Computed values

At the PBE0 level, O₄VYb (No. 141) shows a volume of 13 Å³ per atom. When O4VYb (I41/amd) is measured, the volume is 12.87 Å³/atom (diffraction).

At the SCAN level, ScAg2 (I4/mmm) shows a volume of 18 Å³ per atom.

At the SCAN level, B₄Nd (No. 127) shows a volume of 11 Å³ per atom. When it is measured, the volume is 10.56 Å³/atom (diffraction).

At the PBEsol, at 300 K with vibrations, on the crystal relaxed again in that level, zircon-type CrO₄Y shows a volume of 13 Å³ per atom. Experiment gives CrO4Y (I41/amd) a volume of 13.17 Å³/atom (diffraction).

According to r²SCANh, SrGa2O4 (P21/c) has a volume of 14 Å³ per atom. As measured, it has a volume of 14.42 Å³/atom (diffraction).

At the revPBE level, C40 Si₂Ta (No. 181) shows a volume of 15 Å³ per atom. Experimentally, Si2Ta (P6422) has a volume of 14.47 Å³/atom (diffraction).

At the revPBE level, 1:2 ordered perovskite Ba₃MgNb₂O₉ shows a volume of 14 Å³ per atom. In experiments on it, the volume is 13.65 Å³/atom (diffraction).

According to HSE06, O₄SeTl₂ (No. 62) (remark: it relaxed far from the starting structure) has a volume of 20 Å³ per atom. As measured, it has a volume of 18.84 Å³/atom (291 K, diffraction).

At the r²SCAN+D4 level, delta-AsNaSe₂ shows a volume of 26 Å³ per atom. Experimentally, AsNaSe2 (Pbca) has a volume of 26.13 Å³/atom (diffraction).

At the LAK level, SrIn2O4 (Pnma) shows a volume of 14 Å³ per atom. Experiment gives SrIn2O4 (Pnma) a volume of 13.10 Å³/atom (diffraction).

At the r2SCAN level, cubic CoSe₂ (No. 205) shows a volume of 17 Å³ per atom. In the lab, it shows a volume of 16.76 Å³/atom (diffraction).

At the rVV10 level, CdCeCsSe₃ (No. 63) shows a volume of 34 Å³ per atom. In the lab, CdCeCsSe3 (Cmcm) shows a volume of 32.91 Å³/atom (153 K, diffraction).

At the AM05 level, BaO₉Si₃Ti (No. 188) shows a volume of 13 Å³ per atom. Measurements on BaO9Si3Ti (P-6c2) find a volume of 13.31 Å³/atom (diffraction).

According to vdW-DF-cx, Na2Zn3(SeO3)4 (C2/c) has a volume of 14 Å³ per atom. As measured, Na2Zn3(SeO3)4 (C2/c) has a volume of 14.16 Å³/atom (293 K, diffraction).

According to r²SCAN+D4, LuCo3 (R-3m) has a volume of 14 Å³ per atom.

According to PBE+D3, orthorhombic Br₂Pb has a volume of 30 Å³ per atom. Experimentally, it has a volume of 30.34 Å³/atom (diffraction).

At the revTPSS level, honeycomb IrNa₂O₃ shows a volume of 11 Å³ per atom.

According to revPBE+D3, MoSi2-type CuHf₂ (No. 139) has a volume of 18 Å³ per atom. Experimentally, it has a volume of 18.64 Å³/atom (diffraction).

According to LDA, Cr₂MgO₄ (No. 63) has a volume of 9 Å³ per atom. Experiment gives Cr2MgO4 (Fd-3m) a volume of 10.33 Å³/atom (diffraction).

At the vdW-DF3-opt2 level, pyrophanite (MnO₃Ti) shows a volume of 11 Å³ per atom. Experiment gives it a volume of 10.89 Å³/atom (diffraction).

At the r2SCAN level, Ba₂O₁₅P₅Rb (No. 7) shows a volume of 15 Å³ per atom. In the lab, it shows a volume of 14.94 Å³/atom (173 K, diffraction).

At the BLYP level, Os₂Sc (No. 194) shows a volume of 17 Å³ per atom.

According to vdW-DF2, rock salt SY has a volume of 23 Å³ per atom. In the lab, it shows a volume of 20.65 Å³/atom (diffraction).

At the r²SCANh level, Pt2Si (I4/mmm) shows a volume of 15 Å³ per atom. As measured, it has a volume of 15.49 Å³/atom (diffraction).